r²SCAN+rVV10 on rescaled rev-vdW-DF2 geometries gives Ni-terminated δ-Ni2Si(100) with Ta substituted for one Ni atom 0.7 Å below the surface (axes b < a < c) (remark: the same calculation in rev-vdW-DF2 missed its lab check on pure metals; a host atom moved far off its site; reference state: a whole plane shifted sideways, so it may depend on the slab's size) a segregation energy (from the like site 3.8 Å deep, negative if this site is favored) of -0.06 eV.

r²SCAN-D4//ωB97X-D3(BJ) predicts that the OH⁺ + GeCl2 + 2e⁻ fragmentation channel of gas-phase GeCl2(OH) under electron impact (remark: not checked against measurements) has a thermochemical threshold energy at 0 K of 15.29 eV.

HSE06 (partly with r²SCAN force constants) + T-matrix and Boltzmann transport predicts that Mg at an interstitial site in elemental silicon (Si) (charge +2, no free-carrier scattering) (remark: the same calculation in r2SCAN missed its lab check on dopants that give free carriers) has a lattice thermal conductivity at 300 K (1e17 defects/cm³) of 174 W/(m K), a lattice thermal conductivity at 300 K (1e18 defects/cm³) of 173 W/(m K), a lattice thermal conductivity at 300 K (1e19 defects/cm³) of 164 W/(m K), a lattice thermal conductivity at 300 K (1e20 defects/cm³) of 122 W/(m K) and a lattice thermal conductivity at 300 K (1e21 defects/cm³) of 61.9 W/(m K).

r²SCAN+rVV10 gives an isolated slab with 8 metal-atom layers built from bulk ferroelectric Pca21 Hf0.5Zr0.5O2 in the (101) orientation (polar axis c, Hf and Zr in alternate planes, with 2 × (OH⁻ added on the positive face and H⁺ added on the negative face) per 37 Å² cell) (remark: the same calculation in HSE06 missed its lab check; it may have no barrier to the lower form; sensitive to the arrangement of H; only metastable; the k-mesh can miss a band edge) an ionisation energy (from the bulk band edge, polarization's positive face) of 5.86 eV and an ionisation energy (from the bulk band edge, polarization's negative face) of 5.30 eV.

r²SCAN+SOC + Boltzmann transport with a constant mean free path gives A15 Nb3Si (Pm-3n) (r2SCAN structure) (remark: the same calculation in r2SCAN missed its lab check; the lattice has imaginary phonons at 295 K in one or more functionals) an apparent carrier density from the size of the mean Hall coefficient at 295 K of 3.53 ×10²² cm⁻³ and a Hall mobility at 295 K per nm of mean free path of 1.84 cm²/(V s).

Experimentally, ScRh (Pm-3m) has a = 3.206 Å (experimental lattice constant quoted from earlier work). DFT (PBEsol) gives CsCl-type ScRh a lattice constant a of 3.186 Å.

r²SCAN+SOC + Boltzmann transport with a constant mean free path predicts that Li2AgSn (F-43m) (r2SCAN structure) (remark: the same calculation in r2SCAN missed its lab check) has an apparent carrier density from the size of the mean Hall coefficient at 295 K of 2.50 ×10²² cm⁻³ and a Hall mobility at 295 K per nm of mean free path of 2.01 cm²/(V s).

rev-vdW-DF2 predicts that the reaction CNC(CH3)NC* → CNC(CH2)NC* + H* on Co(0001) has a C-H distance in the transition state (breaking bond) of 1.53 Å, a magnitude of the transition state's imaginary frequency (rigid slab) of 982 cm-1, a net Bader charge on the adsorbate in the transition state of -1.34 e and a zero-point correction to the forward barrier of -0.16 eV.

r²SCAN+rVV10 predicts that the (10-10) 180° domain wall in wurtzite Ga0.935Sc0.065N (the zigzag inversion boundary IDB*, one random arrangement of 216 sites) has a mean bond length of Ga (inside a domain) of 1.948 Å, a mean bond length of Sc (inside a domain) of 2.060 Å, a mean bond length of Ga (at the wall) of 1.942 Å and a mean bond length of Sc (at the wall) of 2.060 Å.

r²SCAN+rVV10 predicts that the reaction Si-O + H2O → Si-OH + H-O of one molecule with one Si-O bond in amorphous Hf2Si2O5N2 (at one 1.7 Å bond picked as typical, with the attacked Si bonded to 3 O and 1 N, and the leaving O to 2 Si and 1 Hf at angles of 121° and 127° to the bond, at the transition state) (remark: a learned potential made the glass; other bonds change too) has a Bader charge of the attacked Si of 3.09 e, a Bader charge of the leaving O of -1.49 e, a Bader charge of the molecule's O of -1.34 e and a Bader charge of the transferred H of 0.67 e.

RPBE//rev-vdW-DF2 predicts that the reaction H2O* → OH* + H* on Al-terminated θ-CuAl2(001) has an activation barrier from the adsorbed reactant of 0.38 eV and an energy of the transition state relative to the gas-phase reactant of 0.09 eV.

rev-vdW-DF2 gives SiH2OCH(CH2N(CH3)2)(CH3) adsorbed on Ni/Si-terminated NiSi(010) (axes b < a < c) a shortest bond from adsorbate N to surface Si of 2.20 Å, a shortest bond from adsorbate O to surface Si of 1.88 Å, a shortest bond from adsorbate Si to surface Ni of 2.30 Å, a shortest bond from adsorbate Si to surface Si of 2.36 Å, a shortest bond from adsorbate H to surface Ni of 1.55 Å and a longest C-C bond length within the adsorbate of 1.53 Å.

r²SCAN+rVV10 predicts that the etch step (*N)2(*NH)SiF + HF(g) → (*N)2SiF2···*NH2 (HF adding across the Si-N back bond (to *NH); biaxially strained by +2%) on β-Si3N4(0001) (NH2: 6.0 nm⁻², NH: 6.0 nm⁻²) (1.56 nm² cell) (remark: this method missed its lab check on barriers) has an activation barrier (from the adsorbed state) of 0.99 eV, a transition-state energy (relative to the separated reactants) of 0.47 eV and a reverse barrier of 0.41 eV.

PW6B95-D3(BJ)//ωB97X-D3(BJ) gives the gas-phase reaction MoCp2 + SiH3OH → MoH(OSiH3)Cp2 (second reactant: a molecular model of a lone silanol, in its smallest model; surface modeled: silica) (remark: not checked against measurements) an activation enthalpy at 298 K (from separated reactants, singlet path) of 22.4 kJ/mol.

r²SCAN-D4//ωB97X-D3(BJ) predicts that the electron-induced dipolar dissociation of gaseous Zn(OH)2 into Zn(OH)⁺ and OH⁻ (remark: not checked against measurements) has a thermochemical threshold energy at 0 K of 11.33 eV.

PBE0-D3(BJ) on r²SCAN+rVV10 geometries gives the reaction B-C + H2O → B-OH + H-C of one molecule with one B-C bond in amorphous Si28B24N54C8H10 cell representing SiBCN with 8 at.% H (at the bond with the lowest transition state found) (remark: barely checked against measurements; the glass is a bond-switching model; this glass's gap and easiest reactions may be those of defects; probably about 0.2 eV too low, to judge by coupled cluster on molecules; the molecule may have easier ways to react) an activation barrier (from the molecule's lowest state beside the bond) of 1.11 eV.